According to r²SCAN, Nb (Fm-3m, no. 225) has a D(E) averaged from about 0.2 eV below to about 0.2 eV above E_F of 1.368 states/eV per atom and a mean Fermi velocity ⟨v_F⟩ of 5.202 10⁵ m/s. At the rev-vdW-DF2 level, FeLiS2 (P-3m1, no. 164) shows a D(E) averaged from about 0.2 eV below to about 0.2 eV above E_F of 0.851 states/eV per atom, a mean Fermi velocity ⟨v_F⟩ of 1.317 10⁵ m/s, a near-E_F spin polarization of -90.47 % and a highest spin moment of any atom of 0.898 μ_B. According to PBEsol, BiInCu4 (P-6m2, no. 187) has a D(E) averaged from about 0.2 eV below to about 0.2 eV above E_F of 0.319 states/eV per atom. At the PBE+D3(BJ) level, ReVSe4 (P-6m2, no. 187) shows a D(E) averaged from about 0.2 eV below to about 0.2 eV above E_F of 0.775 states/eV per atom, a near-E_F spin polarization of -3.19 % and a highest spin moment of any atom of 0.471 μ_B. According to PBE, RhCo3 (R-3m, no. 166) (remark: doubtful) has a D(E) averaged from about 0.2 eV below to about 0.2 eV above E_F of 1.245 states/eV per atom. At the PBEsol level, B2 PdCu (Pm-3m, no. 221) (under biaxial strain of +2% in the (001) plane, other dimensions fixed) (remark: doubtful) shows a D(E) averaged from about 0.2 eV below to about 0.2 eV above E_F of 0.712 states/eV per atom. According to PBEsol, Al4AsSb3 (Cmmm) (at 2 GPa) has a D(E) averaged from about 0.2 eV below to about 0.2 eV above E_F of 0.446 states/eV per atom. According to PBE, PdAuTa6 (Pm-3, no. 200) has a D(E) averaged from about 0.2 eV below to about 0.2 eV above E_F of 1.185 states/eV per atom. At the RPBE level, Zn4LaLiGe4 (P4mm, no. 99) (-3% uniaxial strain parallel to [110]) shows a D(E) averaged from about 0.2 eV below to about 0.2 eV above E_F of 0.181 states/eV per atom. According to r²SCAN, CuW (P4/mmm, no. 123) (under biaxial strain of -3% in the (001) plane, other dimensions fixed) has a D(E) averaged from about 0.2 eV below to about 0.2 eV above E_F of 0.649 states/eV per atom and a mean Fermi velocity ⟨v_F⟩ of 5.799 10⁵ m/s. At the PBE level, MoOS (P4/nmm, no. 129) shows a D(E) averaged from about 0.2 eV below to about 0.2 eV above E_F of 0.563 states/eV per atom. According to PBE, PbHgTe2 (R-3m) has a D(E) averaged from about 0.2 eV below to about 0.2 eV above E_F of 0.336 states/eV per atom, a mean Fermi velocity ⟨v_F⟩ of 6.807 10⁵ m/s, a G_H of 11.55 GPa, an E_Hill of 31.71 GPa, an elastic stiffness constant C11 of 57.05 GPa and an elastic stiffness constant C12 of 35.32 GPa. According to LDA+SOC, Pt (Fm-3m, no. 225) has a D(E) averaged from about 0.2 eV below to about 0.2 eV above E_F of 1.583 states/eV per atom and a mean Fermi velocity ⟨v_F⟩ of 4.069 10⁵ m/s. At the LDA level, Sn8AuNi (C222, no. 21) (biaxial ε_∥ = -1%, (001) plane) shows a D(E) averaged from about 0.2 eV below to about 0.2 eV above E_F of 0.372 states/eV per atom, an elastic strain energy of 2.223 meV atom⁻¹ and a mean in-plane stress (negative in compression) of -1.615 GPa. According to MS2, V2NbW2C5 (R-3m) (at 10 GPa) has a D(E) averaged from about 0.2 eV below to about 0.2 eV above E_F of 0.419 states/eV per atom. At the r²SCAN level, L10 NiPt (P4/mmm) shows a D(E) averaged from about 0.2 eV below to about 0.2 eV above E_F of 1.031 states/eV per atom, a mean Fermi velocity ⟨v_F⟩ of 3.994 10⁵ m/s, a near-E_F spin polarization of -63.24 % and a highest spin moment of any atom of 0.930 μ_B. In experiments on Ni0.5Pt0.5 (alloy, Fm-3m), the ordered moment is 0.28 μB (for Ni, magnetic diffuse neutron scattering). At the r2SCAN+rVV10 level, IrCo2Ni (Pmm2) shows a D(E) averaged from about 0.2 eV below to about 0.2 eV above E_F of 0.819 states/eV per atom, a mean Fermi velocity ⟨v_F⟩ of 3.164 10⁵ m/s, a near-E_F spin polarization of -36.05 % and a highest spin moment of any atom of 2.033 μ_B. According to GFN1-xTB (tight binding), GeSi3C3Sn (Pmm2, no. 25) (-3% uniaxial strain parallel to [100]) has a D(E) averaged from about 0.2 eV below to about 0.2 eV above E_F of 0.180 states/eV per atom, an elastic strain energy of 8.017 meV atom⁻¹ and a uniaxial stress (+ tensile, − compressive) of -6.717 GPa. According to PBEsol, Ni2CoMn (Pmmm, no. 47) (biaxial ε_∥ = -1.6%, (001) plane) (remark: not the ground state) has a D(E) averaged from about 0.2 eV below to about 0.2 eV above E_F of 1.330 states/eV per atom, a mean Fermi velocity ⟨v_F⟩ of 1.945 10⁵ m/s, a near-E_F spin polarization of 7.71 %, a highest spin moment of any atom of 2.366 μ_B, an elastic strain energy of 8.072 meV atom⁻¹ and a mean in-plane stress (negative in compression) of -7.149 GPa. At the r2SCAN+D3(BJ) level, NbTiS4 (P-3m1) (on the lattice of NbSnS4) shows a D(E) averaged from about 0.2 eV below to about 0.2 eV above E_F of 0.471 states/eV per atom. According to rVV10, SnCuO2 (P4mm, no. 99) (remark: doubtful) has a D(E) averaged from about 0.2 eV below to about 0.2 eV above E_F of 0.358 states/eV per atom. According to PW91, AlZr2Hf (Fm-3m, no. 225) has a D(E) averaged from about 0.2 eV below to about 0.2 eV above E_F of 1.401 states/eV per atom and a mean Fermi velocity ⟨v_F⟩ of 2.529 10⁵ m/s. At the PBEsol level, ZrTiSi2 (Pmc21) (+1% uniaxial strain along [001]) shows a D(E) averaged from about 0.2 eV below to about 0.2 eV above E_F of 0.303 states/eV per atom, an elastic strain energy of 0.857 meV atom⁻¹ and a uniaxial stress (+ tensile, − compressive) of 1.694 GPa. According to PW91, TaCo6GeSi (P-6, no. 174) has a D(E) averaged from about 0.2 eV below to about 0.2 eV above E_F of 1.180 states/eV per atom. At the MS2 level, SnAgNi2 (Fm-3m, no. 225) (+3% uniaxial deformation along [111], cell otherwise fixed) shows a D(E) averaged from about 0.2 eV below to about 0.2 eV above E_F of 0.544 states/eV per atom and a mean Fermi velocity ⟨v_F⟩ of 6.454 10⁵ m/s. At the PBEsol level, CoCu3 (Cmmm) (+3% biaxial strain in the (001) plane) (remark: doubtful: the average over energy may be far from the value at the Fermi level itself, and can even change the other way) shows a D(E) averaged from about 0.2 eV below to about 0.2 eV above E_F of 0.689 states/eV per atom and a near-E_F spin polarization of -49.65 %. According to PBEsol, FeCrN2 (P-4m2, no. 115) has a D(E) averaged from about 0.2 eV below to about 0.2 eV above E_F of 0.823 states/eV per atom, a mean Fermi velocity ⟨v_F⟩ of 1.898 10⁵ m/s, a near-E_F spin polarization of 0.94 % and a highest spin moment of any atom of 0.844 μ_B. At the PBE level, B1 ZrN (under 8 GPa) shows a D(E) averaged from about 0.2 eV below to about 0.2 eV above E_F of 0.318 states/eV per atom and a mean Fermi velocity ⟨v_F⟩ of 10.54 10⁵ m/s. According to PBEsol, CoGe (Pnma, no. 62) has a D(E) averaged from about 0.2 eV below to about 0.2 eV above E_F of 0.826 states/eV per atom. According to r²SCAN, Sn2GaInNi4 (Pmmm, no. 47) has a D(E) averaged from about 0.2 eV below to about 0.2 eV above E_F of 0.298 states/eV per atom. According to PBEsol, Ge2C (Imma) has a D(E) averaged from about 0.2 eV below to about 0.2 eV above E_F of 0.358 states/eV per atom. According to PW91, Co2FeSi (Fm-3m, no. 225) (biaxial ε_∥ = -1%, (001) plane) has a D(E) averaged from about 0.2 eV below to about 0.2 eV above E_F of 0.990 states/eV per atom, a mean Fermi velocity ⟨v_F⟩ of 2.430 10⁵ m/s, a near-E_F spin polarization of -60.69 % and a highest spin moment of any atom of 2.637 μ_B. As measured, unstrained Co2FeSi (L2_1 full Heusler, Fm-3m) has an ordered moment of 2.6 μB (for Fe, 300 K, XMCD at L2).